First-principles data

| formula | symmetry | system | method | remark | result | experimental value |
|---|---|---|---|---|---|---|
| tetragonal SnIrSr | P4/nmm | - | HISS | - | density of states N(E) averaged over approximately EF ± 0.2 eV 0.414 states/eV per atom | - |
| CaTe | P63/mmc | at 1.5 GPa, started as wurtzite | TASK | - | calculated min. direct gap 3.848 eV | - |
| CdSiP2 | I-42d | - | DFT-r2SCAN | - | bulk modulus 84 GPa | bulk modulus = 97 GPa (chalcopyrite) |
| trigonal Nb₂FeBa₃O₉ | P3̄m1 | - | AM05+SOC | - | calculated band gap 0.00 eV | - |
| monoclinic ZnSrSeO₅ | C2/c | - | HISS | - | volume per atom 12.0 Å^3/atom | - |
| rhombohedral PdPt₄ | R3̄m | - | r2SCAN+D3(BJ)-ATM | - | density of states N(E) averaged over approximately EF ± 0.2 eV 1.733 states/eV per atom | - |
| CaBi2S3O | Cm | - | SevenNet-l3i5 (machine-learned potential) | without LO-TO splitting | ω_max(Γ) 361 cm^-1 | - |
| tetragonal Ga₂InPd₄Sc | P4/mmm | - | OFR2 | - | density of states N(E) averaged over approximately EF ± 0.2 eV 0.444 states/eV per atom | - |
| tetragonal AgLi₂AsS₄ | I4̄2m | (100) in-plane biaxial strain of +1.5% | PET-OMat-S (machine-learned potential) | - | volume per atom 21.6 Å^3/atom | - |
| monoclinic BiK₂YSeS₃ | Pm | - | DFT-r2SCAN | without LO-TO splitting | ω_max(Γ) 253 cm^-1 | - |
| rock-salt InP | Fm3̄m | (110) in-plane biaxial strain of -0.5% | DFT-PBEsol | - | lowest optical phonon frequency at Γ (imaginary shown as negative) 172.4 cm^-1 | - |
| tetragonal PdPtHf₄ | P4/mmm | -1.2% uniaxial strain parallel to [001] | DFT-r2SCAN | - | unit-cell parameter a 3.302 Å; lattice parameter c 10.56 Å; ρ 14.64 g/cm^3; ⟨dNN⟩ 2.868 Å; distance from palladium to the closest atom in its first coordination shell 2.875 Å; first-shell Pd bond distance (max.) 2.875 Å | - |
| orthorhombic ordered HgSe₀.₇₅S₀.₂₅ | Amm2 | - | vdW-DF-cx | - | volume per atom 30.2 Å^3/atom | - |
| hexagonal ZnHf₂N | P6₃/mmc | - | DFT-r2SCAN | - | volume per atom 15.5 Å^3/atom | - |
| rhombohedral Zn₃CdMgSe₅ | R3m | - | DSH | - | calculated band gap 2.57 eV | - |
| tetragonal SnLuLa₂N | P4/mmm | - | DFT-HSE06 | - | density of states N(E) averaged over approximately EF ± 0.2 eV 0.687 states/eV per atom | - |
| trigonal RuPbTeO₆ | P312 | (0001) in-plane biaxial strain of +2% | LAK | - | largest on-site spin moment 1.501 μ_B | - |
| tetragonal ordered CdS₀.₂Te₀.₈ | I4̄m2 | - | DFT (LDA) | - | calculated min. direct gap 0.327 eV | - |
| rhombohedral PbB₂SnO₆ | R3̄ | +3% uniaxial strain parallel to [0001] | DFT-r2SCAN | - | mean lateral strain ε_lat -0.750 % | - |
| rhombohedral ZnCd₃SeTe₃ | R3m | - | DFT (LDA) | - | electron effective mass 0.05 m0 | - |
| orthorhombic Au₅Pt | Cmmm | -3.6% biaxial (100) strain at constant perpendicular cell length | DFT-r2SCAN | without LO-TO splitting | ω_max(Γ) 187 cm^-1 | - |
| monoclinic In₂B₂As₃Sb | Cm | - | DFT-PBEsol | - | E_form 0.20 eV atom⁻¹ | - |
| monoclinic GeSiC | Cm | - | RPA@r2SCAN | - | E_form 0.36 eV atom⁻¹ | - |
| monoclinic Lu₄PAsBi₂ | P2/m | - | DFT-PBEsol | - | E_form -1.11 eV atom⁻¹ | - |
| ZrNi5 | Cmmm | - | DFT-PBEsol | - | volume per atom 11.9 Å^3/atom | - |
| tetragonal SnSr₂BaO | P4/mmm | - | DFT (LDA) | - | volume per atom 27.2 Å^3/atom | - |
| orthorhombic IrNbHf₂O₈ | Cmm2 | - | DFT-PBEsol | - | bulk modulus 242 GPa | - |
| trigonal Na₆OS₂ | P3̄m1 | - | PBEsol+D3(BJ) | - | harmonic average of the effective mass of holes over crystal directions 0.771 m0 | - |
| cubic CuPtCoTi | F4̄3m | - | DFT-r2SCAN | - | calculated band gap 0.00 eV | - |
| orthorhombic ordered Mo₀.₅W₀.₅O₃ | Pma2 | - | DFT-PBEsol | doubtful: the cell and its end members may not have kept one structure | mixing enthalpy with respect to Pbcm WO₃ and Pbcm MoO₃ 3.419 meV/atom | - |
| α-IrV | Cmmm | +2.4% uniaxial strain parallel to [010] | HSE12s | - | volume per atom 13.5 Å^3/atom | unstrained IrV (Cmmm): volume = 13.67 Å³/atom (diffraction) |
| tetragonal AgSr₂Ba₂ | P4/mmm | - | rSCAN | doubtful: it includes the strain energy of another functional's geometry | E_form -0.09 eV atom⁻¹ | - |